Pb4Se3Te in I4/mmm
functional: mBEEF
calculated largest gap near E_F: 0.542 eV
calculated HOMO-LUMO gap: 0.542 eV

GaAlNSb in Cc, neutral Sb vacancy, 40-atom cell
functional: PBEsol
remark: doubtful
total magnetization of the cell: 0.401 μB
maximum site-projected spin moment: 0.037 μB

Ir₃Hf₂Y₂ (101̄1) surface in R3̄m, thickness t = 3.9 Å
functional: PBEsol
work function: 2.83 eV

Al₃Cu₄Ir₃ in P1̄
functional: PBEsol
lattice parameter a: 2.825 Å
lattice parameter b: 5.847 Å
c-axis length: 8.525 Å

4H-SnS2 in P63mc, Pb substituting for Sn, 1 in 8
functional: DD-r2SCANH
calculated largest gap near E_F: 1.451 eV
calculated HOMO-LUMO gap: 1.451 eV
expt.: undoped SnS2 (4-layer polytype, P63mc): band gap = 2.22 eV (optical absorption)

Ga₃PdSr₂ (112̄0) surface in P6̄m2, thickness t = 8.7 Å
functional: r2SCAN
mean nearest-neighbor separation: 2.721 Å
distance between the top and bottom atomic planes of the slab: 6.669 Å
minimum interatomic distance: 2.413 Å

AuPd in C2/m, copper-on-gold substitution, 1 in every 18 substituted
functional: PBEsol
ΔE_sub: 0.02 eV

CoAgCuCa₂O₂S₂ in I4̄m2
functional: MACE-MPA-0 (machine-learned potential)
remark: doubtful: it relaxed to a cell whose proportions differ from the given one's by over 8%
volume per atom: 15.3 Å^3/atom

Al₂Nb₃C in P4₁32, arsenic-on-aluminum substitution, 1 in every 8 substituted
functional: MACE-MPA-0+D3(BJ) (machine-learned potential)
ΔE_sub: 0.47 eV

Sn₃Ge₄ in P1̄, neutral tin monovacancy (site 3 of 3), 28-atom supercell, Ge-rich conditions
functional: PBEsol
E_f: 1.89 eV

A15 RhNb₃, tungsten-on-niobium substitution, 1 in every 24 substituted
functional: r2SCAN-L
remark: doubtful: it includes the strain energy of another functional's geometry
ΔE_sub: 0.55 eV

Ga₃Ta₅ (101) surface in I4/mcm, thickness t = 11.3 Å
functional: GAM
work function: 4.10 eV

In₂Zr₄N (001) surface in I4₁/amd, thickness t = 13.8 Å
functional: HSE06
work function: 3.88 eV

ZnNa₂PH (100) surface in P2₁/m, thickness t = 17.9 Å
functional: HISS
remark: doubtful: it includes the strain energy of another functional's geometry
E_surf: 0.29 J m⁻²

In2B5N7 in Cm, Cd substituting for In (site 2 of 2), 16.7% Cd
functional: revPBE0
remark: doubtful: the cells may differ in a second way, such as a distortion that only some of them made, so their differences needn't come from the stated change
calculated largest gap near E_F: 1.146 eV

ScSe₂ in P1̄
functional: rVV10
reciprocal of the direction-averaged inverse hole effective mass: 0.361 m₀

InCu₂IrSc₄ (112̄0) surface in R3̄m, thickness t = 4.6 Å
functional: PBEsol
near-Fermi-level density of states (DOS, window half-width ≈ 0.2 eV): 0.968 states/eV per atom

TaPt in P4/nmm, (110) surface, 14.2 Å film
functional: r2SCAN+D3(BJ)
work function: 4.80 eV

A15 Mo3Pt in Pm-3n, Si substituting for Pt, 1 in 8
functional: SCAN+rVV10
remark: doubtful: it includes the strain energy of another functional's geometry
ΔE_sub: -0.52 eV

ZnMg₅GeO₈ in Immm
functional: PBEsol
formation enthalpy: -2.46 eV atom⁻¹

AuZr₈ (001) surface in I4/mmm, thickness t = 4.2 Å
functional: EAM (force field)
E_surf: 1.34 J m⁻²

Pb₃Y in Pm3̄m
functional: PBEsol
volume per atom: 27.7 Å^3/atom
expt.: volume = 28.05 Å³/atom (diffraction)

Sc₄YMg in P4/mmm
functional: HSE06
remark: doubtful: it includes the strain energy of another functional's geometry
formation enthalpy: 0.03 eV atom⁻¹

PdRbCsSe₂ in Imm2, neutral oxygen interstitial, 35-atom cell, chemical potentials of the pure elements
functional: mBEEF
remark: doubtful: it includes the strain energy of another functional's geometry
E_f: -1.37 eV

MgLaRhGe2 in I-4m2, (100) surface, 8.3 Å film
functional: EV93
work function: 2.91 eV

Ag₇Au₂ (101̄0) surface in P6̄2m, thickness t = 6.9 Å
functional: PET-OMat-S (machine-learned potential)
E_surf: 0.73 J m⁻²

YLa₃Sb₄ in Cmmm, scandium-on-yttrium substitution, 1 in every 4 substituted
functional: PBEsol
near-Fermi-level density of states (DOS, window half-width ≈ 0.4 eV): 0.203 states/eV per atom

Sb2TeSeBr2 in Pm
functional: r2SCAN
remark: doubtful: it includes the strain energy of another functional's geometry
enthalpy of mixing ΔH_mix from the P3m1 end members SbTeBr and SbSeBr: 2.778 meV per atom

AlGa₂InAs₄ in P4̄2m, lead-on-indium substitution, 1 in every 4 substituted
functional: SCAN+rVV10
remark: doubtful: it includes the strain energy of another functional's geometry
ΔE_sub: 1.67 eV

Ti6N2O in P-31m
functional: PBEsol
near-Fermi-level density of states (DOS, window half-width ≈ 0.4 eV): 0.755 states/eV per atom

La3Pt4 in R-3, Co substituting for Pt (site 2 of 3), 1 in 16
functional: HISS
near-Fermi-level density of states (DOS, window half-width ≈ 0.4 eV): 0.374 states/eV per atom

BiSnAu₂, film with its surfaces parallel to the (001) planes, ~8 Å thick ({10-10} of the parent hexagonal lattice), outermost Bi replaced by Sb
functional: LDA
near-Fermi-level density of states (DOS, window half-width ≈ 0.2 eV): 0.472 states/eV per atom